First-principles data

Calculations on Sr2Cu2HfSe5 [C2/m] with DFT-r2SCAN yield a bulk modulus of 52 GPa.
With DFT-PBEsol, we obtain for Cu2ZnPbS2Se2 [Fmm2] a bulk modulus of 67 GPa.
Calculations on SrCuPtGe2 [I-4m2] with PET-OMat-S (machine-learned potential) yield a formation energy of -0.56 eV per atom.
With HISS, we obtain for VHfCN [I-4m2] (on the lattice of TiHfCN) a calculated band gap of 0.00 eV.
With DFT-r2SCAN, we obtain for Li2InAlSeS3 [Cm] a mean electron effective mass of 0.28 electron masses.
With SOGGA11, we obtain for BaMgPtGe2 [I-4m2] a calculated band gap of 0.00 eV.
With BEEF-vdW, we obtain for BiSbGeO5 [Cm] (+2.4% uniaxial strain along [001]) an energy relative to the unstrained cell of 2.066 meV/atom and a uniaxial stress, positive in tension of 2.063 GPa.
Calculations on LiBeSb [P6_3mc] with DFT-PBEsol yield a volume of 16.5 Å³ per atom. In the lab, it shows a volume of 16.78 Å³/atom (diffraction).
With DFT-PBEsol, we obtain for Sr4SbTe2Cl [I4/mmm] (+2.4% biaxial strain in the (100) plane, other dimensions held) an energy relative to the unstrained cell of 9.442 meV/atom and a mean in-plane stress, positive in tension of 1.682 GPa.
Calculations on tetragonal strontium dicarbide [I4/mmm] (-1.2% biaxial strain in the (110) plane) with SevenNet-l3i5 (machine-learned potential) yield a volume of 19.0 Å³ per atom. As measured, unstrained SrC2 (I4/mmm) has a volume of 19.09 Å³/atom (diffraction).
Calculations on Zr4CuAg [P4/mmm] (on the lattice of Zr4AuAg) with DFT-HSE06 yield a calculated band gap of 0.00 eV.
Calculations on In3Al2P2Sb3 [R3m] with HSE03+SOC yield a calculated band gap of 0.00 eV.